First-principles data

According to HSE06, GeSi2 (I-4m2, tetragonal) has a theoretical Eg^dir of 1.233 eV.
According to optB86b-vdW, an atomically thin sheet of InGaSeTe (Cm, monoclinic) (number of layers: 3) has a theoretical Eg^dir of 0.674 eV.
At the HSEsol level, Sc3In2N5 (C2/m, monoclinic) shows a theoretical Eg^dir of 2.587 eV.
At the PBE0@PBE level, the β-cristobalite silica(110) surface (I-42d, tetragonal) (7.1 Å slab) shows a theoretical Eg^dir of 6.418 eV. Measurements on bulk SiO2 (P42/mnm) find an optical gap of 8.75 eV (single crystal, 290 K, optical absorption threshold).
According to HSE06@PBE, the (100) surface of Cd3SeTe2 (I-4m2) (9.0 Å film) has a theoretical Eg^dir of 2.007 eV.
At the revPBE level, the CdHgZnS3(11-20) surface (P3m1, trigonal) (8.2 Å slab) shows a theoretical Eg^dir of 1.509 eV.
At the HSE06@PBE level, the tantala(110) surface (Cmmm, orthorhombic) (11.0 Å slab) shows a theoretical Eg^dir of 4.792 eV. When bulk Ta2O5 (Amm2) is measured, the band gap is 4.0 eV (powder, diffuse reflectance).
According to LDA, InAlPAs (R3m, rhombohedral) has a theoretical Eg^dir of 1.206 eV.